Calculated properties

DFT-PBEsol predicts that B2AsPO8 (I-4, No. 82) (remark: doubtful) has a reciprocal of the direction-averaged inverse hole effective mass of 2.286 m_e.

DFT-PBEsol predicts that Al2S3 (Cc, No. 9) has a reciprocal of the direction-averaged inverse hole effective mass of 1.397 m_e.

DFT-PBE gives a freestanding sheet of ordered GeS0.5Se0.5 (+2% biaxial strain in its plane) a reciprocal of the direction-averaged inverse hole effective mass of 0.254 m_e.

DFT-PBEsol gives SnGeSiO6 (P2, No. 3) (remark: doubtful) a reciprocal of the direction-averaged inverse hole effective mass of 2.568 m_e.

DFT (r2SCAN) predicts that KTaO3 (R3m, No. 160) (remark: doubtful) has a reciprocal of the direction-averaged inverse hole effective mass of 1.477 m_e.

DFT-PBE predicts that Y3Sc3InN7 (R3m, No. 160) (-1.5% uniaxial strain along [0001]) (remark: doubtful) has a reciprocal of the direction-averaged inverse hole effective mass of 0.635 m_e.

vdW-DF2 gives KBeN (Cmce) (remark: doubtful) a reciprocal of the direction-averaged inverse hole effective mass of 1.268 m_e.

In the lab, unstrained MnSO4 (Cmcm) shows an ordered moment of 4.8 μB (for Mn, 4.2 K, neutron powder diffraction). DFT-PBE gives MnSO4 (Cmcm) (+1.5% biaxial strain in the (100) plane, other dimensions held) a reciprocal of the direction-averaged inverse hole effective mass of 1.269 m_e, a largest atomic spin magnetic moment of 4.548 μB, an elastic strain energy of 1.255 meV per atom and a half-trace of the in-plane stress tensor (compression negative) of 1.622 GPa.

DFT-PBEsol predicts that Ag4FCl3 (P4/mmm, No. 123) (+0.5% biaxial strain in the (110) plane) has a reciprocal of the direction-averaged inverse hole effective mass of 0.662 m_e, an elastic strain energy of 0.140 meV per atom and a half-trace of the in-plane stress tensor (compression negative) of 0.336 GPa.

PBE+D4 gives ordered Ga0.5Al0.5As (P3m1, No. 156) a reciprocal of the direction-averaged inverse hole effective mass of 0.137 m_e.

mBJ predicts that ordered Hf0.25Zr0.25Ti0.5O2 (Imm2, No. 44) has a reciprocal of the direction-averaged inverse hole effective mass of 2.268 m_e.

DFT-PBE gives SnHfSi2O8 (P3m1, No. 156) (on the lattice of SnGeSi2O8) a reciprocal of the direction-averaged inverse hole effective mass of 2.224 m_e.